Simulation summary

With DFT-PBEsol, we obtain for a neutral tellurium vacancy in SnY5Te4 in I4/m (supercell of 30 atoms) a N(E) within ~0.4 eV of EF of 0.489 states/eV per atom.
With DFT-r2SCAN, we obtain for a bismuth dopant on an indium site in AlIn2Te4 in I-42m (sublattice concentration 1/8) (remark: doubtful: it relaxed to a cell whose proportions differ from the given one's by over 8%) a N(E) within ~0.4 eV of EF of 0.288 states/eV per atom.
With DFT-HSE06, we obtain for a gadolinium dopant on an yttrium site in InPd4Sc2Y in R-3m (sublattice concentration 1/4) a N(E) within ~0.4 eV of EF of 0.463 states/eV per atom, a near-EF spin polarization of 0.18 %, a total magnetic moment per cell of 7.459 μB and a highest spin moment of any atom of 7.112 μB.
With BEEF-vdW, we obtain for a tin dopant on a niobium site in C15 Cr2Nb in Fd-3m (sublattice concentration 1/8) a N(E) within ~0.4 eV of EF of 1.013 states/eV per atom.
Calculations on Fe2ErSi2 in I4/mmm with HSE12s yield a N(E) within ~0.4 eV of EF of 0.359 states/eV per atom, a near-EF spin polarization of -25.63 % and a highest spin moment of any atom of 3.018 μB.
With DFT-PBEsol, we obtain for Fe substituting for Ru in Ti6RuCo3Cu2 in P4mm (1 in 4) a N(E) within ~0.4 eV of EF of 1.077 states/eV per atom, a near-EF spin polarization of 0.71 % and a highest spin moment of any atom of 0.332 μB.
Calculations on a neutral magnesium-on-scandium antisite in InSc2Mg in Fm-3m (supercell of 32 atoms) with DFT-r2SCAN yield a N(E) within ~0.4 eV of EF of 0.717 states/eV per atom.
Calculations on 1T-NbSe2 in P-3m1 with GFN1-xTB (tight binding) yield a N(E) within ~0.4 eV of EF of 1.043 states/eV per atom.
Calculations on MoWSi3C5 in R3m with DFT-r2SCAN (remark: doubtful: the average over energy may be far from the value at the Fermi level itself, and can even change the other way) yield a N(E) within ~0.4 eV of EF of 0.348 states/eV per atom.
With SOGGA, we obtain for UPtAl in P-62m a N(E) within ~0.4 eV of EF of 1.799 states/eV per atom, a near-EF spin polarization of 63.84 % and a highest spin moment of any atom of 1.817 μB. Experimentally, it has an ordered moment of 1.16 μB (for U, 2 K, polarized neutron diffraction).
Calculations on Te substituting for S (site 7 of 8) in HfNbSn2S8 in P3m1 (1 in 24) with DFT-r2SCAN (remark: doubtful: the cells may differ in a second way, such as a distortion that only some of them made, so their differences needn't come from the stated change) yield a N(E) within ~0.4 eV of EF of 0.204 states/eV per atom.
Calculations on Zn substituting for Al (10-fold site) in LaMn4Al8 in C2/m (1 in 16) with DFT (LDA) (remark: not the ground state) yield a N(E) within ~0.4 eV of EF of 0.658 states/eV per atom, a near-EF spin polarization of -37.39 %, a total magnetic moment per cell of 20.51 μB and a highest spin moment of any atom of 2.836 μB.
With r2SCAN+rVV10, we obtain for a manganese dopant on a zirconium site in WC-type ZrTe (sublattice concentration 1/18) a N(E) within ~0.4 eV of EF of 0.302 states/eV per atom, a near-EF spin polarization of 18.71 %, a total magnetic moment per cell of 3.802 μB and a highest spin moment of any atom of 4.282 μB.
Calculations on InZnPd2 in P4/mmm with DFT-PBEsol yield a N(E) within ~0.4 eV of EF of 0.382 states/eV per atom.
Calculations on a nickel dopant on a titanium site (next to 9 Pd and 5 Ti) in Pd5Ti3 in P4/mmm (sublattice concentration 1/12) with r2SCAN+rVV10 yield a N(E) within ~0.4 eV of EF of 0.630 states/eV per atom.
Calculations on an indium dopant on a tin site in SnZnIrSr in R3m (sublattice concentration 1/8) with HSE03 yield a N(E) within ~0.4 eV of EF of 0.396 states/eV per atom.